Computed values

r2SCAN meta-GGA gives CuIr (I4₁/amd, no. 141) an intrinsic resistivity at 300 K of 18.9 μΩ-cm.
r2SCAN+D3(BJ) predicts that Cu₂BrI (P4₂cm, no. 101) has a calculated Eg^dir of 2.323 eV.
r2SCAN meta-GGA predicts that RhEuSi (P4/nmm, no. 129) has a magnetic moment per atom of 2.46 μB/atom.
r2SCANh gives BiScS₃ (R3c, no. 161) (under uniaxial strain of +1.6% in the [11̄00] direction, other dimensions fixed) a calculated Eg^dir of 2.523 eV, a strain energy per atom of 1.845 meV/atom and a uniaxial tensile stress (negative in compression) of 1.486 GPa.
Measurements on PbCsBr2Cl (alloy, Pnma) find a band gap of 2.59 eV. B3LYP gives PbCsBr₂Cl (Cmc2₁, no. 36) a calculated VBM–CBM gap of 4.26 eV.
HSE06 hybrid DFT gives ZnMg₄Se₅ (R3m, no. 160) (-1.5% [11̄00] uniaxial strain) a calculated Eg^dir of 2.944 eV, a strain energy per atom of 0.962 meV/atom and a uniaxial tensile stress (negative in compression) of -0.787 GPa.
HSE06 hybrid DFT predicts that AuSrSb (P6̄m2, no. 187) (remark: without LO-TO splitting) has a highest optical phonon frequency at Γ of 154 cm-1.
r2SCAN meta-GGA gives ZnCd₃S₃Te (P3m1, no. 156) (ε_biax = +3% in the (0001) plane, all other strains zero) a strain energy per atom of 16.34 meV/atom and a mean biaxial stress (tension positive) of 3.133 GPa.
PET-OMat-S (machine-learned potential) predicts that Zn6S3Se2Te (P31m) has a formation energy of -0.69 eV per atom.
PBEsol+D3(BJ) predicts that AlInPAs (R3m, no. 160) (+3% equibiaxial strain in (0001)) has a calculated Eg^dir of 0.948 eV.
DFT (PBEsol) predicts that ZrTi₄N₄ (I4/m, no. 87) (-4.5% equibiaxial strain in (001)) has an average volume per atom of 10.2 Å3/atom.
r2SCAN meta-GGA gives GaBAs₂ (R3m, no. 160) (at 5 GPa) a minimum optical phonon frequency ω_min at the Γ point (imaginary modes negative) of 83.58 cm-1.
r2SCAN meta-GGA predicts that Zn₃Ni₂Pd (P4/mmm, no. 123) has an average volume per atom of 12.4 Å3/atom.
HSE06 hybrid DFT gives AuRbC₂ (P4/mmm, no. 123) a calculated Eg^dir of 3.123 eV.
DFT (PBEsol) predicts that Mg3RhCu2 (P4/mmm) has a bulk modulus K of 89 GPa.
r2SCAN meta-GGA predicts that HfZnAg₂Te₄ (I4̄, no. 82) has a formation energy of -0.44 eV per atom.
Experiment gives Ni2Al3 (P-3m1) a formation enthalpy of -67.5 kcal/mol (298 K). TM gives δ-Ni₂Al₃ a formation energy of -0.56 eV per atom.
MS1 gives NiMn₂CoFe₂ (P4mm, no. 99) an average DOS within approximately ±0.2 eV of the Fermi level of 0.602 states/eV per atom, a spin polarisation of the electronic states near the Fermi level of -43.09 % and a largest atomic spin magnetic moment of 3.590 μB.
HISS predicts that LuNbN2 (P63/mmc) has a calculated Eg^dir of 0.894 eV and a hole effective mass mh* harmonically averaged over directions of 0.121 mₑ.
r2SCAN meta-GGA gives ZnAgPd₂ (Fm3̄m, no. 225) (at 8 GPa) a minimum optical phonon frequency ω_min at the Γ point (imaginary modes negative) of 158.9 cm-1.
PBEsol+DMFT gives VNi (Pm3̄m, no. 221) a calculated VBM–CBM gap of 0.00 eV.
DFT-LDA gives Al₂Se₅ (C2/m, no. 12) (-1% [010] uniaxial strain) a strain energy per atom of 0.712 meV/atom and a uniaxial tensile stress (negative in compression) of -0.969 GPa.
DFT (PBEsol) gives Pd₄Sc₃Y (P4/mmm, no. 123) a bulk modulus K of 116 GPa.
r2SCAN meta-GGA predicts that HfZrSiP (R3m) (on the lattice of HfZrAsP) has an average nearest-neighbor distance of 2.634 Å and a ⟨dNN⟩ (Si site, 6-fold coordination) of 2.742 Å.